Compound  Symmetry  measured  Functional  Formation enthalpy [eV/atom]
hexagonal Re3ON  P6_3mc  -  r2SCAN meta-GGA  -0.4
monoclinic As2TeS2  P2_1/c  -  r²SCAN+rVV10  -0.1
orthorhombic NaB3Se5  Pna2_1  -  r2SCAN meta-GGA  -0.4
orthorhombic LaBiO4  Cmc2_1  -  r2SCAN meta-GGA  -2.1
tetragonal LaGd4Y3O8Te2F4  P4mm  -  r2SCAN meta-GGA  -3.7
monoclinic BaPbLa2Ga2O8  P2_1  -  r2SCAN meta-GGA  -2.7
Mg2Au  P4/nmm  -  r2SCAN meta-GGA  -0.4
orthorhombic ScTiCuAl4Si  Pmm2  -  r2SCAN meta-GGA  -0.4
tetragonal Cu3HgZn2GaGeTe8  P-4  -  HSE06 hybrid DFT  -0.4
cubic Sr6Mg23Cd  Fm-3m  -  r2SCAN meta-GGA  -0.1
rhombohedral Fe3GaGeTe3  R3m  -  r2SCAN meta-GGA  -0.2
CuAu-type CuInS2  -  CuInS2 (I-42d): formation enthalpy = -222 kJ/mol (give or take 0.034, from 902 to 1,110 K, by Knudsen-cell mass spectrometry)  HSE06 hybrid DFT  -0.6
triclinic La4Be5B11O27F  P1  -  r2SCAN meta-GGA  -3.0
trigonal ordered ZnGa0.5Al1.5  P-3m1  -  optB86b-vdW  0.0
orthorhombic Li6BeO4  Pmmn  -  r2SCAN meta-GGA  -2.2
orthorhombic Li2GeSe3  Amm2  -  r²SCAN+rVV10  -0.9
orthorhombic MgAl3As3Te  Pmn2_1  -  r2SCAN meta-GGA  -0.7
cubic CdSe  Pm-3n  CdSe (hexagonal, P63mc): formation enthalpy = -136 kJ/mol  r2SCAN meta-GGA  -0.7
orthorhombic MnFeO3  Ibca  -  r²SCAN+U  -1.8
trigonal Tl2ReO3F3  P3m1  -  r²SCAN+rVV10  -2.0
trigonal NaErF4  P3  -  r2SCAN meta-GGA  -4.1
monoclinic CuB3S4  C2/m  -  r2SCAN meta-GGA  -0.4
hexagonal Ni8Mn4OS11  P6_3mc  -  r2SCAN meta-GGA  -0.7
tetragonal CsAlO2  I4/mmm  -  r²SCAN0  -2.7
trigonal CaMgTe2  P-3m1  -  r²SCAN+rVV10  -1.4
tetragonal Sr3GeO5  P4/ncc  -  r2SCAN meta-GGA  -2.8
cubic In4Bi3Sb  P-43m  -  r²SCAN+rVV10  -0.1
trigonal Li2TiPdAg10B4  P3m1  -  r2SCAN meta-GGA  -0.2
orthorhombic Cu2O  Cmce  Cu2O (cubic, Pn-3m): formation enthalpy = -168.6 kJ/mol  r²SCAN+U  -0.5
cubic V3O4  I-43m  -  r2SCAN meta-GGA  -2.5
hexagonal Ba2SiO3(CN2)  P-62m  -  PBE0  -2.1
orthorhombic SmSbS3  Pnma  -  HSE06+D3  -1.3